Simulation summary

compound	space group	system	functional	remark	result	experiment
ScTi2Sn	Cmcm	-	r2SCAN meta-GGA	-	elongation of the equilibrium shape 1; flatness of the equilibrium shape 1.795; share of the equilibrium shape on its main form of face 42 %; mean surface energy of the equilibrium shape 1.31 J/m²; formation energy of a 5 nm particle -0.210 eV per atom; sphericity of the equilibrium shape 0.86	-
rock-salt CaO	Fm-3m	interstitial O	the study of a defect (r2SCAN, against HSE06's band edges)	-	defect's formation energy in mid-gap, under the growth that favours it 2.50 eV; interstitial's formation energy in mid-gap, from its element 1.40 eV	-
ScNiGa5	P4/mmm, #123	-	r2SCAN meta-GGA	-	energy of formation -0.47 eV per atom	-
LiInTeSe	Cc, #9	-	r2SCAN+rVV10	-	computed band gap 1.85 eV	-
Tb2Ir2Sn	C2/c	(11-3) surface	r2SCAN meta-GGA	-	surface energy 1.31 J/m²	-
Ti5WRe6	Immm, #71	-	r2SCAN meta-GGA	-	shear modulus 111 GPa; Young's modulus 292 GPa	-
low-pressure Mg3BN3	-	-	QSGW	-	computed band gap 4.35 eV	-
Sr3Ge2B6O16	P-1, #2	-	r2SCAN meta-GGA	-	volume 10.9 Å³ per atom	volume = 10.87 Å³/atom (293 K, diffraction)
ordered Zr0.75Ti0.25Fe2	R3m, #160	(0001) slab	r2SCAN meta-GGA	-	adsorption energy of H by r2SCAN -0.82 eV; adsorption energy of S by r2SCAN -3.56 eV; adsorption energy of H less that of S by r2SCAN 2.74 eV	-
NiNbO4	C2/m	-	r2SCAN meta-GGA	-	density 4.96 g/cm³; energy above competing phases 61 meV/atom; cohesive energy 5.82 eV/atom; states at Fermi level 0.30 per eV per atom	-
GdBiTe3	R3m, #160	-	r2SCAN+rVV10	-	density 7.13 g/cm³; energy above competing phases 30 meV/atom; cohesive energy 3.80 eV/atom	-
FeAl5	I4/mcm, #140	-	r2SCAN meta-GGA	-	shear modulus 54 GPa; Young's modulus 136 GPa	-
Mg8Hg3SnS12	P1, #1	-	r2SCANh	-	net moment 0.00 μB per atom	-
LaNdTe3	Pnma, #62	-	r2SCAN+rVV10	-	bulk modulus 54 GPa	-
HfO2	Pca21	-	G0W0 with the Bethe-Salpeter equation (from r2SCAN)	estimated for the indirect exciton, with the direct one at 6.08 eV	computed optical gap by G0W0 and the Bethe-Salpeter equation 5.81 eV	HfO2 (phase not stated): band gap = 5.6 eV
ZnN2H4Te	P2_1, #4	-	r2SCAN+D4	-	net moment 0.00 μB per atom	-
Zr2In3	P4/m, #83	(210) slab	r2SCAN+rVV10	-	surface energy 1.46 J/m²	-
Ca2ZrTiGe2O10	P-1, #2	start: r²SCAN	GW (G0W0 from r2SCAN)	-	computed band gap 5.64 eV	-
Cs4TlBi3	Pmm2, #25	-	r2SCAN meta-GGA	-	energy of formation -0.46 eV per atom	-
BiF3	Pnma	-	r2SCAN meta-GGA	-	energy of formation -2.61 eV per atom	formation enthalpy = -899.6 kJ/mol (solution calorimetry)
Ho6Ga2Al	Immm	element: Ga	r2SCAN meta-GGA	-	field gradient Vzz at Ga 9.13 10²¹ V/m²; asymmetry η of the gradient at Ga 0.31; quadrupole coupling of ⁶⁹Ga 37.76 MHz; quadrupole resonance frequency of ⁶⁹Ga 19.18 MHz	-
Mg8Sc15GaO32	R-3m, #166	-	r2SCAN0	-	volume 11.7 Å³ per atom	-
Y3Ga5	Pnma, #62	-	r2SCAN+rVV10	-	net moment 0.00 μB per atom	-
Y2O2(TeO3)	P2_1/c, #14	-	r2SCAN meta-GGA	-	shear modulus 40 GPa; Young's modulus 98 GPa	-